DFT results

rev-vdW-DF2 predicts that selenium in P3121, trigonal has a calculated width of the largest electronic gap close to EF of 0.568 eV and a calculated E_LUMO − E_HOMO of 0.568 eV. Experiment gives Se (P3121) a band gap of 1.8 eV (298 K).
PBEsol0 predicts that a neutral Cl-site vacancy (4-fold site) in KSn2Cl5 in Fmmm, orthorhombic (cell size N_atoms = 32) (remark: doubtful: the cell's symmetry or starting geometry may have kept it from a lower structure) has a calculated width of the largest electronic gap close to EF of 3.240 eV, a calculated E_LUMO − E_HOMO of 0.460 eV, a net spin magnetic moment per cell of 1 Bohr magnetons and a highest spin moment of any atom of 0.175 Bohr magnetons.
DFT (PBEsol) predicts that a substitutional Sb impurity at the Sn site in RbKSn2O3 in R-3m, rhombohedral ((0001) biaxial strain ε∥ = +1% (ordered-cell indexing), 12.5% Sb) has a calculated width of the largest electronic gap close to EF of 0.844 eV and a calculated E_LUMO − E_HOMO of 0.000 eV.
r²SCAN+D3(BJ) gives neutral antisite Se on the Sn sublattice (site 1 of 2) in SnSSe in P3m1, trigonal (cell size N_atoms = 24) a calculated width of the largest electronic gap close to EF of 0.876 eV and a calculated E_LUMO − E_HOMO of 0.876 eV. When SnSSe (alloy, P-3m1) is measured, the band gap is 1.59 eV (nanostructure, diffuse reflectance).